Simulation summary

compound	symmetry	system	lab value	method	remark	result
CuRu3	P4/mmm, no. 123	on the lattice of CuAl3	-	LDA	-	density of states N(E) averaged over approximately EF ± 0.2 eV 1.468 states/eV per atom; ⟨vF⟩ 3.373 10⁵ m/s
NiAs-type cobalt arsenide	-	-	-	LDA	-	density of states N(E) averaged over approximately EF ± 0.2 eV 0.596 states/eV per atom; ⟨vF⟩ 5.175 10⁵ m/s
B2 cobalt aluminide	-	+1.5% uniaxial strain along [110]	-	BLYP	-	density of states N(E) averaged over approximately EF ± 0.2 eV 0.473 states/eV per atom; orientationally averaged unscreened plasma frequency 3.933 eV; direction-averaged ρλ 17.22 10⁻¹⁶ Ω m²; E_strained − E_unstrained 2.089 meV atom⁻¹; σ (uniaxial, tension positive) 3.689 GPa
WMoIrCu	Pmm2, no. 25	-	-	rVV10	-	density of states N(E) averaged over approximately EF ± 0.2 eV 0.706 states/eV per atom; ⟨vF⟩ 3.924 10⁵ m/s
Zr2TiC3	P-3m1, no. 164	-	-	PBEsol	-	density of states N(E) averaged over approximately EF ± 0.2 eV 0.153 states/eV per atom; orientationally averaged unscreened plasma frequency 3.294 eV; c-axis unscreened plasma energy 3.433 eV; direction-averaged ρλ 28.95 10⁻¹⁶ Ω m²; ρλ perpendicular to the c-axis 30.87 10⁻¹⁶ Ω m²; (ρλ)_c 25.75 10⁻¹⁶ Ω m²
LaAl3	P63/mmc	-	-	r2SCAN	doubtful	density of states N(E) averaged over approximately EF ± 0.2 eV 0.482 states/eV per atom
α-TiPt	-	-	-	LDA	-	density of states N(E) averaged over approximately EF ± 0.2 eV 1.008 states/eV per atom; ⟨vF⟩ 3.420 10⁵ m/s
ZrW3Al2C2	P3m1, no. 156	-	-	r2SCAN	-	density of states N(E) averaged over approximately EF ± 0.2 eV 0.354 states/eV per atom; G_Hill 121.0 GPa; Hill Young's modulus EH 302.0 GPa; elastic constant C11 333.7 GPa; elastic constant C12 100.5 GPa; elastic constant C13 149.6 GPa
B2 AuZn	Pm-3m, no. 221	at 5 GPa	-	PBEsol	-	density of states N(E) averaged over approximately EF ± 0.2 eV 0.234 states/eV per atom; ⟨vF⟩ 14.58 10⁵ m/s; orientationally averaged unscreened plasma frequency 9.590 eV; direction-averaged ρλ 8.024 10⁻¹⁶ Ω m²
RhO2	P42/mnm	-1.5% biaxial strain in the (110) plane	-	r2SCAN	-	density of states N(E) averaged over approximately EF ± 0.2 eV 0.584 states/eV per atom; orientationally averaged unscreened plasma frequency 3.704 eV; direction-averaged ρλ 11.24 10⁻¹⁶ Ω m²; E_strained − E_unstrained 9.705 meV atom⁻¹; mean in-plane stress (negative in compression) -10.39 GPa
fluorite-type AuIn2	-	at 8 GPa	-	PBE	-	density of states N(E) averaged over approximately EF ± 0.2 eV 0.329 states/eV per atom; ⟨vF⟩ 11.77 10⁵ m/s; orientationally averaged unscreened plasma frequency 7.611 eV; direction-averaged ρλ 10.77 10⁻¹⁶ Ω m²
AuPd2In	P-3m1	-	-	PBE	-	density of states N(E) averaged over approximately EF ± 0.2 eV 0.437 states/eV per atom
Ta2MoN3	P-6, no. 174	-	-	PBEsol	-	density of states N(E) averaged over approximately EF ± 0.2 eV 0.419 states/eV per atom; G_Hill 140.5 GPa; Hill Young's modulus EH 367.5 GPa; elastic constant C11 474.9 GPa; elastic constant C12 259.3 GPa; elastic constant C13 199.4 GPa
AgCu2Ge	Fm-3m, no. 225	-	-	r2SCAN	-	density of states N(E) averaged over approximately EF ± 0.2 eV 0.227 states/eV per atom; ⟨vF⟩ 10.55 10⁵ m/s
NiAs	P63/mmc	on the lattice of NiSb	-	PBE	-	density of states N(E) averaged over approximately EF ± 0.2 eV 0.780 states/eV per atom; ⟨vF⟩ 4.659 10⁵ m/s; maximum local spin moment 0.000 μB
fcc Ir	Fm-3m	-1.5% biaxial strain in the (001) plane	Ir (Fm-3m): product of resistivity and mean free path = 3.8 10⁻¹⁶ Ω m² (film, 295 K, by Fuchs' model, Fuchs-Sondheimer fit of resistivity against thickness)	r2SCAN	-	density of states N(E) averaged over approximately EF ± 0.2 eV 0.856 states/eV per atom; ⟨vF⟩ 8.352 10⁵ m/s; orientationally averaged unscreened plasma frequency 11.04 eV; free-carrier plasma energy in the ab plane 10.96 eV; c-axis unscreened plasma energy 11.20 eV; direction-averaged ρλ 3.654 10⁻¹⁶ Ω m²